Simulation summary

Calculations on a (001)-oriented Ni3VTe2Se2 surface in Cmm2, #35 (terminated by half a plane of Ni, with 2 Te beneath) with r2SCAN yield a workfunction of 4.4 eV.
With r2SCAN, we obtain for a (100)-oriented La21Mn8C12Bi7 surface in Fm-3m, #225 (La5Bi5-terminated, with 2 C beneath) a workfunction of 3.2 eV.
Calculations on a (101)-oriented surface of hafnium titanium palladium antimonide HfTi2Pd4Sb4 in I-42m, #121 (Pd-terminated, with TiSb beneath) with r2SCAN yield a workfunction of 4.1 eV.
Calculations on a (001)-oriented surface of strontium titanium iridium oxide Sr4Ti3IrO12 in P4/m, #83 (Ti2O4-terminated, with Sr2O2 beneath) with r2SCAN yield a workfunction of 5.3 eV.
With r2SCAN, we obtain for a (10-11)-oriented surface of DyAl3 intermetallic in R-3m, #166 (terminated by half a plane of DyAl, with Dy beneath) a workfunction of 3.4 eV.
With r2SCAN, we obtain for a (10-11)-oriented CaCu5-type YbNi5 surface (Ni-terminated, with Ni and Ni beneath) a workfunction of 4.3 eV.
With r2SCAN, we obtain for a (010)-oriented surface of hafnium zirconium oxide HfZrO in P21/c, #14 (terminated by 2 O, with HfZr beneath) a workfunction of 4.3 eV.
With r2SCAN, we obtain for a (001)-oriented surface of YPtAl2 intermetallic in Cmcm, #63 (Al-terminated, with YPt beneath) a workfunction of 4.0 eV.
Calculations on a (100)-oriented surface of CuAgZn2 intermetallic in P4/mmm, #123 (CuAg-terminated, with 2 Zn beneath) with r2SCAN yield a workfunction of 4.2 eV.
Calculations on a (0001)-oriented Y8SiTe4Se3 surface in R-3m, #166 (terminated by 4 Te, with 4 Y beneath) with r2SCAN+rVV10 yield a workfunction of 5.5 eV.
Calculations on a (010)-oriented Y3MgAgAu2Ga2 surface in Amm2, #38 (terminated by half a plane of YMgAg, with Ga beneath) with r2SCAN yield a workfunction of 3.5 eV.
Calculations on a (121)-oriented surface of strontium gold oxide SrAu2O4 in I41/a, #88 (O-terminated, with O and Sr beneath) with r2SCAN yield a workfunction of 5.5 eV.
Calculations on a (0001)-oriented surface of YMgAl intermetallic in P-62m, #189 (Y3Al-terminated, with Mg3Al2 beneath) with r2SCAN yield a workfunction of 3.5 eV.
Calculations on a (001)-oriented surface of Y5Rh4Ir intermetallic in P4/mmm, #123 (terminated by half a plane of Rh, with Y, Rh, Y, Rh, Y and Ir beneath) with r2SCAN yield a workfunction of 3.6 eV.
Calculations on the (100) surface of CaW2O6 in Pmn21 (ending in half a plane of CaO2 over 2 O) with r2SCAN yield a workfunction of 3.0 eV.
With r2SCAN, we obtain for a (111)-oriented surface of cobalt iron sulfide Co3FeS4 in P-43m, #215 (Fe-terminated, with 4 S beneath) a workfunction of 4.7 eV.
With r2SCAN, we obtain for the (211) surface of CaCu3Ru4O12 in Im-3 (ending in O over CaRu (out of CaCuRu2), O, O and O) a workfunction of 4.9 eV.
With r2SCAN+rVV10, we obtain for the (001) surface of Ca10Bi4O3 in I4/mmm (ending in Ca2O over CaBi) a workfunction of 3.2 eV.
Calculations on a (110)-oriented Heusler Cu2MnIn surface (Cu2MnIn-terminated, with Cu2MnIn beneath) with r2SCAN yield a workfunction of 4.5 eV.
Calculations on a (001)-oriented surface of lithium neodymium silicide Li2Nd2Si3 in Cmcm, #63 (Li-terminated, with Si beneath) with r2SCAN yield a workfunction of 3.6 eV.
With r2SCAN, we obtain for the (110) surface of Mn3ZnC in Pm-3m (ending in half a plane of Mn over MnZnC) a workfunction of 3.4 eV.
Calculations on a (110)-oriented surface of AuBe intermetallic in P213, #198 (Be-terminated, with AuBe beneath) with r2SCAN yield a workfunction of 4.6 eV.
With r2SCAN, we obtain for a (100)-oriented surface of lanthanum silicide La5Si4 in P41212, #92 (Si-terminated, with LaSi beneath) a workfunction of 3.1 eV.
With r2SCAN, we obtain for a (100)-oriented Pd surface in Fm-3m, #225 (Pd-terminated, with Pd beneath) a workfunction of 5.0 eV. When the (100) surface of Pd (Fm-3m) is measured, the work function is 5.65 eV ((100) face).
With r2SCAN, we obtain for the (21-34) surface of Bi6NbO12 in R-3 (ending in 4 O over Bi6NbO4) a workfunction of 5.3 eV.
With r2SCAN, we obtain for a (100)-oriented surface of magnesium palladium telluride MgPd5Te in P4/mmm, #123 (Pd3Te-terminated, with MgPd2 beneath) a workfunction of 4.8 eV.
With r2SCAN, we obtain for a (100)-oriented ordered YMg0.2Zn0.8 surface in P4/mmm, #123 (terminated by MgZn2 (out of MgZn4), with 5 Y beneath) a workfunction of 3.8 eV.
With r2SCAN, we obtain for a (001)-oriented surface of strontium iridium arsenide SrIr2As2 in I4/mmm, #139 (terminated by half a plane of Sr, with As beneath) a workfunction of 1.7 eV.
Calculations on a (110)-oriented surface of nickel cobalt chromium sulfide NiCoCr4S8 in F-43m, #216 (terminated by 2 S, with 2 Cr beneath) with r2SCAN yield a workfunction of 5.7 eV.
Calculations on a (10-12)-oriented surface of scandium zirconium nitride ScZr2N3 in P-3m1, #164 (ScZr2N3-terminated, with ScZr2N3 beneath) with r2SCAN yield a workfunction of 2.0 eV.
Calculations on the (110) surface of YPd3S4 in Pm-3n (ending in half a plane of PdS2 over Pd) with r2SCAN yield a workfunction of 5.3 eV.
With r2SCAN, we obtain for a (110)-oriented surface of silver indium chromium selenide AgInCr4Se8 in F-43m, #216 (Cr-terminated, with 2 Se beneath) a workfunction of 4.8 eV.